r²SCAN run on Au2 Dy2 In1 (P4/mbm, tetragonal) finished: ΔH_f = -0.9 eV per atom
r²SCAN run on As4 Ba4 Zr1 (P2_1/c, monoclinic) finished: mass per unit volume = 4.71 g/cm^3, energy above the convex hull of competing phases = -15 meV atom⁻¹, E_coh per atom = 4.17 eV per atom
r2SCAN+rVV10 run on Al1 Ge1 Se1 (R-3m, rhombohedral) finished: mass per unit volume = 4.08 g/cm^3, energy above the convex hull of competing phases = 12 meV atom⁻¹, E_coh per atom = 4.08 eV per atom
r2SCAN+rVV10 run on Pa1 Te5 (Cmcm, orthorhombic) finished: calculated band gap = 0.0 eV
the Boltzmann equation for a metal (on r2SCAN's electron-phonon coupling, with PBEsol's spin-orbit correction) run on L12 TaIr3, spin-orbit: if heavy finished: phonon contribution to the electrical resistivity at 300 K = 9.58 μΩ·cm, minimum over directions of the phonon-limited resistivity ρ at 300 K (r2SCAN, with SOC correction if any) = 9.58 μΩ·cm, ρ_max/ρ_min over directions (r2SCAN, SOC-corrected where applicable) = 1.00, electron λ_mfp (300 K, r2SCAN, any SOC correction applied) = 16.8 nm, Drude momentum relaxation time of electrons at 300 K in r2SCAN, with any spin-orbit coupling correction included = 19.9 fs, r2SCAN square-wire resistivity ρ (w = 8 nm, T = 300 K, any SOC correction included) = 28.0 μΩ·cm
r²SCAN run on Be3 Ni1 (Pm-3m, cubic) finished: ΔH_f = -0.3 eV per atom
r²SCAN run on (10-16)-oriented C10 Mo4 Sc4 Ta1 Ti1 surface (P-3m1, trigonal), same orientation, cut at a different position finished: E_surf = 1.8 J/m2
r²SCAN run on Sc1 Se1 Te3 Y1 (P-1, triclinic) finished: total magnetic moment per atom = 0.0 Bohr magnetons per atom
r2SCAN+D4 run on AgSe (R-3m) finished: calculated band gap = 0.0 eV
r²SCAN run on Cu4 Ga9 Mn2 (P-3m1, trigonal) finished: second-highest principal plasma energy divided by the highest = 1, planar-surface α_s = 36 %, visible light transmission (VLT) at 10 nm film thickness = 15 %, plasmonic quality factor −ε_1/ε_2 at 633 nm = 0.03, reflectance R at λ = 633 nm = 60 %, reflectivity difference ΔR between polarisations at λ = 633 nm = 4 points
perturbation theory (r2SCAN) run on Zn2Sn2AsP3 (C2) finished: AMSET input high-frequency relative permittivity = 11.2
r²SCAN run on (10-17)-oriented Ti1 W3 surface (R-3m, rhombohedral) finished: work function = 4.0 eV
r²SCAN run on Ni1 Pd2 Ti1 (P4/mmm, tetragonal) finished: shear modulus G = 96 GPa, modulus of elasticity in tension = 249 GPa
r2SCAN+rVV10 run on As2 S3 Tm3 (Amm2, orthorhombic) finished: mass per unit volume = 7.82 g/cm^3, electronic DOS g(E_F) = 0.233 per eV per atom
r²SCAN run on Co2 In1 Sc1 (Pmma, orthorhombic) (remark: the magnetic order is undecided) finished: total magnetic moment per atom = 0.0 Bohr magnetons per atom
GGA-PBEsol run on TbCuGeH2 (P63/mmc) finished: mass per unit volume = 8.59 g/cm^3, electronic DOS g(E_F) = 0.05 per eV per atom
r2SCAN+rVV10 run on Li3LuAt6 (C2) finished: ΔH_f = -1.2 eV per atom
r2SCAN+rVV10 run on B3 Na1 Si1 (R-3m, rhombohedral) finished: mass per unit volume = 2.36 g/cm^3, energy above the convex hull of competing phases = -58 meV atom⁻¹, E_coh per atom = 5.12 eV per atom
r2SCAN+rVV10 run on LaBi2 (Pnnm) finished: total magnetic moment per atom = 0.0 Bohr magnetons per atom
HSE06 with spin-orbit coupling where it matters, at 300 K run on As1 Ca2 Lu2 Na1 S2 Se2 (C2/m, monoclinic), carriers: holes finished: hole density-of-states effective mass (HSE06) = 0.74 m_e
HSE run on Sr3Ir2O8 (P-62c) finished: calculated band gap = 2.3 eV
the bands' velocities (r2SCAN, with PBEsol's spin-orbit correction) run on K7Sr2Te3 (P-3m1), spin-orbit: if heavy finished: bare plasma frequency from the r2SCAN functional, after any correction for spin-orbit effects = 2.53 eV
r²SCAN run on monoclinic dimagnesium diborate finished: cell volume per atom = 9 Å^3/atom; vs experimental value: volume = 9.51 Å³/atom (293 K, diffraction)
Boltzmann equation in r2SCAN run on RbAl3GeSb2 (Ama2), temperature: 300 finished: isotropic average of the lattice thermal conductivity at 300 K at the r2SCAN level = 0.90 W/m·K, smallest eigenvalue of the κ_L tensor at 300 K (r2SCAN-BTE) = 0.85 W/m·K, ratio of largest to smallest principal lattice thermal conductivity at 300 K from the phonon Boltzmann equation at the r²SCAN level = 1.10, average phonon linewidth-to-frequency ratio at 300 K from the Boltzmann transport equation with r2SCAN = 3.95 %, coherence fraction κ_C/(κ_P + κ_C) at 300 K from r2SCAN BTE calculations = 15.73 %